First-principles data

[r2SCAN meta-GGA] 3R-copper scandium oxide: average volume per atom = 12.7 Å³ per atom [lab value: volume 12.75 Å³/atom (diffraction)]
[r2SCAN meta-GGA] cobalt zinc silicide Co2ZnSi (P4/mmm, tetragonal): G = 107 GPa, E-modulus = 273 GPa
[DFT (PBEsol)] ZrNiGa (P-62m): formation energy = -0.70 eV/atom
[r2SCAN meta-GGA] Y3Sb2Te (I4/mmm, tetragonal): surface energy γ of the lowest-energy face in its most stable termination = 0.43 J/m2, work function of the most stable termination of the lowest-energy surface = 2.77 eV